compound  symmetry  system  method  result  lab value
bismuth selenobromide  -  Sb substitutional on Se (Sb_{Se}) in a sheet, sublattice concentration 1/12  HISS  net spin magnetization integrated over the cell 1 μ_B; largest atomic spin magnetic moment 0.312 μ_B  -
ZnInScSe3  P21/m, #11  (010) facet, 7.7 Å slab  HSE06  computed lowest direct band-gap energy E_dir 2.109 eV  -
Ba2BiTaO6  R-3  Pb substituting for Bi, 1 in 4  LDA  computed widest gap in the density of states around E_F 1.473 eV; computed HOMO-LUMO gap 0.000 eV  Ba2BiTaO6 (R-3): band gap 3.2 eV (film, 40 nm, optical absorption)
SrMg2Sn4  P-1  neutral Sr vacancy, 28-atom cell  r2SCAN  average outward relaxation of the first-neighbor shell around the defect -0.045 Å; largest atomic shift in the host crystal 0.173 Å  -